DFT results

[MACE-MPA-0 (machine-learned potential)] MoSb [P-6m2] (remark: without LO-TO splitting): highest optical phonon frequency at Γ = 214 cm-1
[MACE-MPA-0 (machine-learned potential)] Sc2In2GaN5 [R3m] (remark: without LO-TO splitting): highest optical phonon frequency at Γ = 570 cm-1
[PBEsol] NiAg3 [P4/mmm] (remark: without LO-TO splitting): highest optical phonon frequency at Γ = 222 cm-1
[MEAM (force field)] AlN [Fm-3m], -4.5% biaxial strain in the (110) plane, other dimensions held (remark: without LO-TO splitting): highest optical phonon frequency at Γ = 696 cm-1; vs measured: AlN (F-43m): highest zone-centre phonon = 646 cm⁻¹ (film, infrared spectroscopic ellipsometry)
[r²SCAN] Ga2AsSb [Pmn21] (remark: without LO-TO splitting): highest optical phonon frequency at Γ = 258 cm-1
[vdW-DF-cx] AlYO3 [P3m1], at 6 GPa (remark: without LO-TO splitting): highest optical phonon frequency at Γ = 695 cm-1
[PBE] zirconium ditelluride, 2D slab (remark: without LO-TO splitting): highest optical phonon frequency at Γ = 211 cm-1
[r²SCAN] K2TaNbO6 [P4/mmm] (remark: without LO-TO splitting): highest optical phonon frequency at Γ = 827 cm-1
[SevenNet-0 (machine-learned potential)] Ge5Si [Imm2] (remark: without LO-TO splitting): highest optical phonon frequency at Γ = 306 cm-1
[LDA] Ge3Si [R3m] (remark: without LO-TO splitting): highest optical phonon frequency at Γ = 397 cm-1
[SevenNet-l3i5 (machine-learned potential)] SrAg4Bi2 [R-3m] (remark: without LO-TO splitting): highest optical phonon frequency at Γ = 113 cm-1
[SevenNet-0 (machine-learned potential)] Zr3Si3N8 [R-3m] (remark: without LO-TO splitting): highest optical phonon frequency at Γ = 875 cm-1
[SevenNet-0 (machine-learned potential)] Ga2AsBi [P-4m2], (110)-plane biaxial strain: -2.25% (remark: without LO-TO splitting): highest optical phonon frequency at Γ = 196 cm-1
[PBE] Mg2CuPAs [P3m1] (remark: without LO-TO splitting): highest optical phonon frequency at Γ = 351 cm-1
[PBE] mercury oxide [P63mc] (remark: without LO-TO splitting): highest optical phonon frequency at Γ = 369 cm-1
[r²SCAN] hcp thallium metal, (0001) plane strained biaxially by +1%, remaining dimensions unchanged (remark: doubtful: the k-mesh, or the interpolation on it, may be too coarse; without LO-TO splitting): highest optical phonon frequency at Γ = 82 cm-1
[SevenNet-0 (machine-learned potential)] La2Y3LuO9 [Cm] (remark: without LO-TO splitting): highest optical phonon frequency at Γ = 572 cm-1
[PBEsol] MgZnSn2O6 [R3], at p = 8 GPa (remark: without LO-TO splitting): highest optical phonon frequency at Γ = 652 cm-1
[MACE-MPA-0 (machine-learned potential)] SrPd2Ga2 [I4/mmm] (remark: without LO-TO splitting): highest optical phonon frequency at Γ = 172 cm-1
[PBE] CsO3Br [R3m] (remark: without LO-TO splitting): highest optical phonon frequency at Γ = 761 cm-1
[SevenNet-l3i5+D3(BJ) (machine-learned potential)] PbSi5C6 [P3m1] (remark: without LO-TO splitting): highest optical phonon frequency at Γ = 913 cm-1
[PET-OMat-S (machine-learned potential)] LiNbTeO6 [R3] (remark: without LO-TO splitting): highest optical phonon frequency at Γ = 842 cm-1
[PBE] ScAlN2 [P4/mmm], (110)-plane biaxial strain: -0.8% (remark: without LO-TO splitting): highest optical phonon frequency at Γ = 632 cm-1
[PET-OMAD-S (machine-learned potential)] PbHCl [P63/mmc] (remark: without LO-TO splitting): highest optical phonon frequency at Γ = 785 cm-1